Simulation summary

At the r²SCAN, at 300 K with vibrations level, half-Heusler LiAlSi shows a volume at 300 K with vibrations by r2SCAN of 17.53 Å³ per atom. In experiments on LiAlSi (F-43m), the volume is 17.38 Å³/atom (diffraction).
At the Boltzmann equation in r²SCAN, with Sn's mass set to 195.1 level, PtSnO4 (space group P2/m) (temperature: 300, mass of: Sn, mass: 195.1) shows a mean lattice thermal conductivity at 300 K by the Boltzmann equation in r2SCAN, with one element's mass changed of 26.29 W/(m K), a lattice thermal conductivity in its best direction at 300 K by the Boltzmann equation in r2SCAN, with one element's mass changed of 37.14 W/(m K), a lattice thermal conductivity in its worst direction at 300 K by the Boltzmann equation in r2SCAN, with one element's mass changed of 18.92 W/(m K), a ratio of the best direction's lattice thermal conductivity to the worst's at 300 K by the Boltzmann equation in r2SCAN, with one element's mass changed of 1.96, a mean lattice thermal conductivity with one isotope of each element at 300 K by the Boltzmann equation in r2SCAN, with one element's mass changed of 27.06 W/(m K) and a mean width of the phonons, as a share of their frequency, at 300 K by the Boltzmann equation in r2SCAN, with one element's mass changed of 1.02 %.
At the DFT-r2SCAN level, MgCo2O4 (space group Fd-3m) shows a formation energy of -1.8 eV per atom.
According to r²SCAN, with a core hole, α-NbO2 has a mean O 1s binding energy with a core hole of 530.17 eV and a range of the O 1s binding energies over the sites of 0.30 eV.